Simulation summary

When strontium stannate in No. 11 is calculated with DFT-HSE06, the calculated largest gap near E$_F$ is 3.933 eV and the calculated gap between the highest occupied and lowest unoccupied levels is 3.933 eV. As measured, SrSnO3 (Pnma) has a band gap of 4.0 eV (approximate value). When a Fe$_{\mathrm{Ga}}$ center in ordered In$_{0.75}$Ga$_{0.25}$P in No. 6 (1 in 4) is calculated with DFT-HSE06, the calculated largest gap near E$_F$ is 1.076 eV, the calculated gap between the highest occupied and lowest unoccupied levels is 1.076 eV, the net spin magnetization integrated over the cell is 5 Bohr magnetons and the maximum site-projected spin moment is 3.830 Bohr magnetons. Experiment gives In0.75Ga0.25P (P63mc) a band gap of 1.6 eV (nanostructure, 10 K, photoluminescence assigned to band-to-band emission). We ran DFT-PBEsol on a V$_{\mathrm{Hf}}$[0] center in HfSnO$_4$ in No. 119 (30-atom cell) and found that its calculated largest gap near E$_F$ is 2.759 eV and its calculated gap between the highest occupied and lowest unoccupied levels is 0.000 eV. When a Cl$_{\mathrm{O}}$ center (1-fold site) in a sheet of copper sulfate (1 in 16) is calculated with r²SCAN+D3(BJ)-ATM (remark: not the ground state), the calculated largest gap near E$_F$ is 2.269 eV and the calculated gap between the highest occupied and lowest unoccupied levels is 0.000 eV. We ran DFT-PBEsol on a Si$_{\mathrm{Ge}}$[0] center in GeSiN$_2$O in No. 25 (40-atom cell) (remark: doubtful: the cell isn't fully relaxed) and found that its calculated largest gap near E$_F$ is 3.686 eV and its calculated gap between the highest occupied and lowest unoccupied levels is 3.686 eV. When a C$_{\mathrm{N}}$ center (next to 3 Ga and 3 In) in ScInGaN$_3$ in No. 164 (1 in 24) is calculated with DFT-HSE06, the calculated largest gap near E$_F$ is 1.924 eV and the calculated gap between the highest occupied and lowest unoccupied levels is 0.000 eV. We ran DFT-HSE06 on a Bi$_{\mathrm{Sb}}$ center in CsSnSb in No. 156 (1 in 9) and found that its calculated largest gap near E$_F$ is 0.393 eV and its calculated gap between the highest occupied and lowest unoccupied levels is 0.393 eV. When Cs substituting for Rb in Rb2PdH4 in I4/mmm (1 in 8) is calculated with DFT-HSE06, the calculated largest gap near E$_F$ is 3.815 eV and the calculated gap between the highest occupied and lowest unoccupied levels is 3.815 eV. When rhombohedral Bi2Se3 in R-3m is calculated with BEEF-vdW, the calculated largest gap near E$_F$ is 0.471 eV and the calculated gap between the highest occupied and lowest unoccupied levels is 0.471 eV. As measured, it has a band gap of 0.3 eV (quintuple-layer structure, ARPES). When a Na$_{\mathrm{Li}}$ center (site 2 of 2) in Cs$_2$Li$_3$GaO$_4$ in No. 72 (1 in 12) is calculated with DFT-HSE06, the calculated largest gap near E$_F$ is 5.379 eV and the calculated gap between the highest occupied and lowest unoccupied levels is 5.379 eV. When a C$_{\mathrm{N}}$ center (site 2 of 7) in YSc$_5$AlN$_7$ in No. 8 (1 in 14) is calculated with DD-r²SCANH (remark: doubtful: the run may have ended in a false, metastable or unconverged electronic or spin state), the calculated largest gap near E$_F$ is 0.236 eV, the calculated gap between the highest occupied and lowest unoccupied levels is 0.000 eV, the net spin magnetization integrated over the cell is 0.499 Bohr magnetons and the maximum site-projected spin moment is 0.168 Bohr magnetons. When a Zn$_{\mathrm{Si}}$ center (next to 6 Ca and 3 Sr) in SrCaSi in No. 157 (1 in 9) is calculated with HSEsol (remark: doubtful), the calculated largest gap near E$_F$ is 0.319 eV and the calculated gap between the highest occupied and lowest unoccupied levels is 0.319 eV. When Re2 S3 Te1 in P-1 is calculated with HSE06+D3(BJ), the calculated largest gap near E$_F$ is 1.498 eV and the calculated gap between the highest occupied and lowest unoccupied levels is 1.498 eV. When FeAlF$_6$ in No. 148 is calculated with r²SCAN+rVV10, the calculated largest gap near E$_F$ is 3.090 eV and the calculated gap between the highest occupied and lowest unoccupied levels is 3.090 eV. We ran CAM-B3LYP on cadmium ferrite in No. 141 and found that its calculated largest gap near E$_F$ is 6.109 eV, its calculated gap between the highest occupied and lowest unoccupied levels is 6.109 eV and its maximum site-projected spin moment is 4.190 Bohr magnetons. In the lab, CdFe2O4 (Fd-3m) shows a band gap of 2.3 eV. When a Gd$_{\mathrm{Sc}}$ center (site 1 of 2) in C-type scandium oxide (1 in 16) is calculated with DFT-PBEsol, the calculated largest gap near E$_F$ is 3.514 eV and the calculated gap between the highest occupied and lowest unoccupied levels is 3.514 eV. In the lab, undoped Sc2O3 (Ia-3) shows a band gap of 6.0 eV (approximate). When a Pb$_{\mathrm{Ga}}$ center (site 1 of 3) in ordered Ga$_{0.375}$Al$_{0.625}$P in No. 160 (1 in 9) is calculated with DFT-HSE06, the calculated largest gap near E$_F$ is 1.105 eV, the calculated gap between the highest occupied and lowest unoccupied levels is 0.091 eV and the maximum site-projected spin moment is 0.117 Bohr magnetons. When In$_6$P$_2$As$_3$Sb in No. 5 is calculated with MVS, the calculated largest gap near E$_F$ is 1.263 eV and the calculated gap between the highest occupied and lowest unoccupied levels is 1.263 eV. When O substituting for F in NaSrGaF6 in P312 (16.7% O) is calculated with DFT-r2SCAN (remark: doubtful), the calculated largest gap near E$_F$ is 3.523 eV. We ran DFT-HSE06 on a Ga$_{\mathrm{Sn}}$ center in ordered Sn$_{0.125}$Ge$_{0.25}$Si$_{0.625}$ in No. 111 (1 in 4) and found that its calculated largest gap near E$_F$ is 0.684 eV and its calculated gap between the highest occupied and lowest unoccupied levels is 0.000 eV. When Cd$_5$OS$_4$ in No. 119 is calculated with SOGGA, the calculated largest gap near E$_F$ is 0.604 eV and the calculated gap between the highest occupied and lowest unoccupied levels is 0.604 eV. We ran DD-r²SCANH on a La$_{\mathrm{Sr}}$ center in Cs$_2$SrMgBr$_6$ in No. 225 (25% La) and found that its calculated largest gap near E$_F$ is 4.847 eV, its calculated gap between the highest occupied and lowest unoccupied levels is 2.132 eV, its net spin magnetization integrated over the cell is 1 Bohr magnetons and its maximum site-projected spin moment is 0.484 Bohr magnetons. We ran DD-r²SCANH on a P$_{\mathrm{Al}}$ center in 3R-copper aluminum oxide (1 in 16) and found that its calculated largest gap near E$_F$ is 3.201 eV and its calculated gap between the highest occupied and lowest unoccupied levels is 3.201 eV. We ran DFT-HSE06 on a V$_{\mathrm{Te}}$[0] center (site 6 of 6) in Cd$_3$HgZn$_2$Te$_6$ in No. 1 (36-atom cell) and found that its calculated largest gap near E$_F$ is 1.801 eV and its calculated gap between the highest occupied and lowest unoccupied levels is 1.801 eV.